DFT results

MnAlH6 in R-3; HSE (remark: doubtful: it relaxed to a cell whose proportions differ from the given one's by over 8%); V/N 9.9 A^3/atom
NiScGe in #62; MACE-MPA-0 (machine-learned potential); V/N 15.6 A^3/atom
rhombohedral BiBa2SbO6; SCAN+rVV10; V/N 15.6 A^3/atom; vs measured: volume 15.66 Å³/atom (diffraction)
Ni2Te in #63; r2SCAN+rVV10; V/N 17.3 A^3/atom